1. corundum-type Ti$_{2}$O$_{3}$: GGA-PBE average volume per atom 10.5 Å³ per atom; vs lab value: volume = 10.53 Å³/atom (diffraction)
2. HfTiO4 (space group Pnc2): GGA-PBE average volume per atom 11.5 Å³ per atom
3. LiGaTe$_{2}$ (space group R3m): GGA-PBE average volume per atom 30.6 Å³ per atom
4. monoclinic Cu$_{2}$GeS$_{3}$: MACE-MPA-0+D3(BJ) (machine-learned potential) average volume per atom 17.8 Å³ per atom
5. VMoCo$_{2}$Si$_{2}$ (space group Pmn2$_{1}$): MACE-MPA-0 (machine-learned potential) average volume per atom 12.2 Å³ per atom
6. Ge$_{2}$SiC (space group R3m): PET-OMAD-S (machine-learned potential) average volume per atom 16.2 Å³ per atom
7. YCuTe$_{2}$ (space group P3m1): PET-OMat-S (machine-learned potential) average volume per atom 28.5 Å³ per atom
8. hexagonal TiB$_{2}$: GGA-PBEsol average volume per atom 8.4 Å³ per atom; vs lab value: volume = 8.59 Å³/atom (diffraction)
9. vacancy-ordered double perovskite Cs2SnCl6 (space group Fm-3m): LDA average volume per atom 28.0 Å³ per atom; vs lab value: volume = 30.97 Å³/atom (diffraction)
10. SnSi3 (space group Pmma): PET-MAD-S 1.6 (machine-learned potential) average volume per atom 23.4 Å³ per atom
11. ordered In$_{0.5}$Ga$_{0.5}$P$_{0.25}$As$_{0.75}$ (space group R3m): PET-MAD-S 1.6 (machine-learned potential) average volume per atom 25.0 Å³ per atom
12. CoP$_{2}$ (space group P2$_{1}$/c): PET-OMat-S (machine-learned potential) average volume per atom 13.1 Å³ per atom